Simulation summary

We ran rVV10 on monoclinic indium(III) sulfide (space group C2/m) and found that its cell volume per atom is 27.8 Å³/atom. Experiment gives In2S3 (R-3c) a volume of 21.83 Å³/atom (diffraction).

We ran PET-OMat-S (machine-learned potential) on tetragonal Ti6Mn4CoPd (space group I4/mmm) and found that its cell volume per atom is 13.6 Å³/atom.

When layered hexagonal MgMoN2 (ε_biax = -4.5% in the (10-10) plane) is calculated with rSCAN, the cell volume per atom is 9.0 Å³/atom. Experiment gives unstrained MgMoN2 (P63/mmc) a volume of 9.68 Å³/atom (298 K, diffraction).

We ran PET-OMat-S (machine-learned potential) on tetragonal Zr4NiCo (space group I422) and found that its cell volume per atom is 18.4 Å³/atom.

We ran r2SCAN on orthorhombic LiNaNb2O6 (space group Pmm2) and found that its cell volume per atom is 12.5 Å³/atom.

When monoclinic Sr2Au4ZnAgAl4 (space group C2/m) (pressurized to 2 GPa) is calculated with HSE06, the cell volume per atom is 20.6 Å³/atom.

When hexagonal PdAgO2 (space group P6_3/mmc) is calculated with MS1, the cell volume per atom is 13.5 Å³/atom.

When tetragonal Fe6SnSi (space group P4/mmm) is calculated with PET-OMat-S (machine-learned potential), the cell volume per atom is 12.2 Å³/atom.

We ran AM05 on SrH2GeO2BrCl (space group Cm) and found that its cell volume per atom is 17.0 Å³/atom.

We ran MACE-MPA-0+D3(BJ) (machine-learned potential) on trigonal ZrSn2S4Se2 (space group P3m1) (-1.5% [11-20] uniaxial strain) and found that its cell volume per atom is 22.7 Å³/atom.

We ran HSE06 on monoclinic CdZn3S2Se2 (space group Pm) and found that its cell volume per atom is 22.9 Å³/atom.

When orthorhombic MgCd3Se2S2 (space group Cmm2) is calculated with MACE-MPA-0 (machine-learned potential), the cell volume per atom is 27.4 Å³/atom.

When AgPb2Br5 (space group C2/c) (at 2 GPa) is calculated with CHGNet 0.3.0 (machine-learned potential), the cell volume per atom is 28.6 Å³/atom. When AgPb2Br5 (C2/c) at ambient pressure is measured, the volume is 29.22 Å³/atom (diffraction).

When monoclinic K2Te5 (space group C2/m) is calculated with vdW-DF3-opt2, the cell volume per atom is 36.2 Å³/atom.

When Ga3NAs2 (space group I-4m2) (+1% biaxial strain in the (001) plane) is calculated with MS-PBEl, the cell volume per atom is 19.0 Å³/atom.

When cubic Be4Se3O (space group P-43m) is calculated with LDA, the cell volume per atom is 13.6 Å³/atom.

When tetragonal MoRh2Cu (space group I4/mmm) is calculated with r2SCAN-L, the cell volume per atom is 13.9 Å³/atom.

We ran BLYP on cubic barium zinc tungstate (space group Fm-3m) (ε_biax = +3.6% in the (110) plane) and found that its cell volume per atom is 15.2 Å³/atom. As measured, unstrained Ba2ZnWO6 (Fm-3m) has a volume of 13.37 Å³/atom (diffraction).

We ran PET-MAD-S 1.6 (machine-learned potential) on monoclinic lithium peroxide (space group C2/m) (pressurized to 6 GPa) and found that its cell volume per atom is 8.2 Å³/atom. When LiO (P63/mmc) at ambient pressure is measured, the volume is 8.37 Å³/atom (diffraction).

We ran HISS on hexagonal AgGeSb (space group P6_3mc) (remark: doubtful: it relaxed to a cell whose proportions differ from the given one's by over 8%) and found that its cell volume per atom is 24.0 Å³/atom.

When orthorhombic WMoRu5Ag (space group Amm2) is calculated with PBEsol, the cell volume per atom is 14.1 Å³/atom.

When trigonal LiYSTe (space group P3m1) is calculated with PBEsol, the cell volume per atom is 25.8 Å³/atom.

We ran PET-OMAD-S+D3(BJ) (machine-learned potential) on 2H-tungsten disulfide (+3% [11-20] uniaxial strain) and found that its cell volume per atom is 16.8 Å³/atom. When unstrained WS2 (P63/mmc) is measured, the volume is 17.68 Å³/atom (diffraction).

When orthorhombic tin dioxide (space group Ima2) is calculated with CAM-B3LYP, the cell volume per atom is 28.5 Å³/atom. When SnO2 (P42/mnm) is measured, the volume is 11.92 Å³/atom (diffraction).

When ZrIr2Ni (space group P4/mmm) is calculated with r2SCAN+rVV10, the cell volume per atom is 14.6 Å³/atom.

We ran r2SCAN+SOC on orthorhombic Ba2Au2Sn (space group Immm) (ε_biax = -3% in the (100) plane) and found that its cell volume per atom is 29.4 Å³/atom.

We ran PET-MAD-S 1.6 (machine-learned potential) on monoclinic SrCa2PbTe4 (space group P2/m) and found that its cell volume per atom is 34.3 Å³/atom.

We ran WC on MgLa2Al (space group Fm-3m) and found that its cell volume per atom is 27.9 Å³/atom.

When rhombohedral Ta2V2C3 (space group R3m) is calculated with r2SCAN+rVV10, the cell volume per atom is 11.0 Å³/atom.

When NaLiIn2O4 (space group I-4) is calculated with r2SCAN, the cell volume per atom is 14.3 Å³/atom.

When Al6PAs5 (space group C222) (+1.5% biaxial strain in the (001) plane) is calculated with OFR2, the cell volume per atom is 22.6 Å³/atom.

We ran HSE06 on cubic Ba2LaSbO6 (space group Fm-3m) and found that its cell volume per atom is 16.2 Å³/atom.